Simulation summary

Measurements on unstrained ZnS (F-43m) find a = 5.409 Å (diffraction). Measurements on unstrained ZnS (sphalerite, F-43m) find a density of 4.09 g/cm³. sphalerite (ZnS) (+1% biaxial strain parallel to (111)) was studied in GGA-PBE, where its a equals 5.471 Å, its volumetric mass density equals 3.954 g/cm³, its average nearest-neighbor distance ⟨d_NN⟩ equals 2.360 Å, its minimum distance from S to its nearest neighbors equals 2.360 Å, its longest S–neighbour distance in the first coordination sphere equals 2.372 Å and its perpendicular strain ε_⊥ along the (111) normal equals -0.587 %. orthorhombic TaTiWMo in Pmmn, #59 (under uniaxial strain of +3% in the [100] direction) was studied in r²SCAN, where its a equals 3.310 Å, its lattice constant b equals 4.555 Å, its c equals 8.779 Å, its volumetric mass density equals 12.76 g/cm³, its average nearest-neighbor distance ⟨d_NN⟩ equals 2.716 Å and its minimum distance from Ta to its nearest neighbors equals 2.746 Å.